DFT results

Q: What does r²SCAN0 give for tetragonal B₂CNi₂Y [I4/mmm]?
A: The Debye temperature is 547 K.
As measured, it has a Debye temperature of 490 K (calorimetric, specific heat).

Q: What does HSE give for rock-salt SmTe [Fm-3m] (4f electrons in the valence)?
A: The Debye temperature is 189 K.
When it is measured, the Debye temperature is 151 K (NaCl type, 298 K, diffraction, X-ray Debye-Waller factors).

Q: What does HSEsol give for cubic INa [Fm-3m]?
A: The Debye temperature is 164 K.
When INa (Fm-3m) is measured, the Debye temperature is 156.1 K (NaCl structure, from elastic constants).

Task: estimate the r²SCANh result for layered LiVO2 [R-3m].
Answer: Debye temperature 716 K

Task: estimate the r²SCAN0 result for hexagonal B₂Co₃Lu [P6/mmm].
Answer: Debye temperature 541 K
Measurements on it find a Debye temperature of 476 K (calorimetric, specific heat).

Task: estimate the r²SCAN0 result for griceite (FLi).
Answer: Debye temperature 779 K
As measured, FLi (Fm-3m) has a Debye temperature of 734 K (0 K).

Q: What does B3LYP give for tetragonal In₃Ru [P4₂/mnm]?
A: The Debye temperature is 286 K.
In the lab, it shows a Debye temperature of 258 K (single crystal, calorimetric, specific heat).

Q: What does PBE0 give for cubic BrNaO₃ [P2₁3]?
A: The Debye temperature is 303 K.
Experimentally, BrNaO3 (P213) has a Debye temperature of 300 K (300 K, from elastic constants, Hill average from single-crystal elastic constants, ultrasonic pulse).

Task: estimate the r²SCANh result for alpha-ClCs.
Answer: Debye temperature 167 K
Experiment gives it a Debye temperature of 168 K.

Q: What does HSE06+D3 give for half-Heusler MnNiSb [F-43m]?
A: The Debye temperature is 344 K.
As measured, it has a Debye temperature of 312 K (bulk value, inelastic neutron scattering).

Q: What does B3LYP give for L10 HgPt?
A: The Debye temperature is 159 K.
In experiments on HgPt (tetragonal, P4/mmm), the Debye temperature is 206 K (from recoil-free fraction, in two-phase HgPt/Hg2Pt sample, 199Hg Mössbauer spectroscopy).

Task: estimate the B3LYP result for rhombohedral Ni₃S₂ [R32].
Answer: Debye temperature 422 K

Q: What does PBE0 give for tetragonal InTe₂Tl?
A: The Debye temperature is 137 K.
In the lab, it shows a Debye temperature of 148 K (TlSe type).

Task: estimate the r²SCAN0 result for haydeeite (Cl₂Cu₃H₆MgO₆).
Answer: Debye temperature 440 K

Task: estimate the r²SCAN0 result for tetragonal BaMn₂Sb₂ [I4/mmm].
Answer: Debye temperature 206 K
In the lab, BaMn2Sb2 (I4/mmm) shows a Debye temperature of 202 K (tetragonal ThCr2Si2-type, calorimetric, heat capacity).

Q: What does HSEsol give for cubic AlSb?
A: The Debye temperature is 300 K.
Experimentally, AlSb (F-43m) has a Debye temperature of 295.4 K (zincblende, from elastic constants, referred to 0 K).